According to HSEsol, AgCuHgSiS₄ (I-4) has a computed band gap of 1.4 eV.
According to DFT-PBEsol, In₅AlAs₃Sb₃ (Amm2) has a computed band gap of 0.0 eV.
According to HISS+SOC, a (001)-oriented CsBeF₃ surface (P2₁2₁2₁) (12.9-Å-thick slab) has a computed band gap of 9.1 eV.
At the hybrid DFT (HSE06) level, YLu₃Sc₄In₂N₁₀ (C2) shows a computed band gap of 1.9 eV.
At the DFT (LDA) level, RbCuO₂ (P2₁/m) shows a computed band gap of 0.8 eV.
At the hybrid DFT (HSE06) level, a (10-10)-oriented Ba₂PtCuZn₆ surface (R-3m) (7.6-Å-thick slab) shows a computed band gap of 0.0 eV.
According to hybrid DFT (HSE06), TaNb₂Al (P4/mmm) has a computed band gap of 0.0 eV.
According to hybrid DFT (HSE06), a (11-20)-oriented Ti₂TaMo₃ surface (P3m1) (6.8-Å-thick slab) has a computed band gap of 0.0 eV.
At the r²SCAN+SOC level, a (110)-oriented Ta₄W₃Mo₄ surface (C2/m) (4.4-Å-thick slab) shows a computed band gap of 0.0 eV.
At the HISS level, a (110) thin film of platinum silicide (roughly 8 Å in thickness, outermost Si sites occupied by Ge) shows a computed band gap of 0.0 eV.
At the hybrid DFT (HSE06) level, sodium cyanide (Pnma) shows a computed band gap of 7.5 eV.
At the hybrid DFT (HSE06) level, a (100)-oriented V₁₀Mn surface (C2/m) (6.9-Å-thick slab) shows a computed band gap of 0.0 eV.
According to r²SCAN+rVV10, a (101)-oriented CaNi₄Sb₂ surface (I4/mcm) (13.5-Å-thick slab) has a computed band gap of 0.0 eV.
At the DFT-PBEsol level, Pd₃Cu₂ (I4/mmm) shows a computed band gap of 0.0 eV.
According to DFT (r2SCAN), the (110) surface of Sc4RuPd3 (P4/mmm) (9.1 Å film) has a computed band gap of 0.0 eV.
At the DFT (r2SCAN) level, a (0001) thin film of TiCo₃ (roughly 8 Å in thickness, outermost Ti sites occupied by Ta) shows a computed band gap of 0.0 eV.
According to hybrid DFT (HSE06), a (001) thin film of ScZrBi (~8 Å thick, indexed on the ordered crystal's axes, outermost Sc replaced by Hf) has a computed band gap of 0.0 eV.
According to HSE12s, a (100)-oriented YZrGe surface (I4/mmm) (8.2-Å-thick slab) has a computed band gap of 0.0 eV.
At the hybrid DFT (HSE06) level, Ti₅FeN₆ (C2/m) (remark: not the ground state) shows a computed band gap of 0.0 eV.
According to DFT (LDA), tungsten trisulfide (P4/nmm) has a computed band gap of 0.0 eV.
At the DFT-PBEsol level, the (010) surface of BaSi2 (C2/m) (8.3 Å film) shows a computed band gap of 0.0 eV. In the lab, bulk BaSi2 (Pnma) shows a band gap of 1.24 eV (diffuse reflectance).
According to hybrid DFT (HSE06), a (11-20)-oriented OsTlO₃ surface (R-3) (5.4-Å-thick slab) has a computed band gap of 0.5 eV.
According to DFT-PBEsol, the (100) surface of InGa4P5 (I-4m2) (5.9 Å film) has a computed band gap of 0.2 eV.
At the hybrid DFT (HSE06) level, Zr4InC2S (P-6m2) shows a computed band gap of 0.0 eV.
At the SCAN+rVV10 level, a (110) film of Au2Al (about 10 Å thick) shows a computed band gap of 0.0 eV.
At the hybrid DFT (HSE06) level, orthorhombic chromium monoboride shows a computed band gap of 0.0 eV. Experimentally, it has a band gap of 0 eV (orthorhombic, Bf type, metallic, no gap).
At the DFT-PBEsol level, a (110)-oriented MoGeSi surface (P4/mmm) (9.2-Å-thick slab) shows a computed band gap of 0.0 eV.
According to hybrid DFT (HSE06), a (010)-oriented RbKSe₅ surface (Cm) (12.6-Å-thick slab) has a computed band gap of 1.6 eV.
According to hybrid DFT (HSE06), the (100) surface of Pd8Au2Te (C2/m) (13.7 Å film) has a computed band gap of 0.0 eV.
According to TASK, AuSnSb (F-43m) has a computed band gap of 0.0 eV.
According to hybrid DFT (HSE06), a (100)-oriented Ta₂Pd surface (P4/nmm) (8.2-Å-thick slab) has a computed band gap of 0.0 eV.
At the HISS level, CaTl2Br4 (C2/m) shows a computed band gap of 4.5 eV.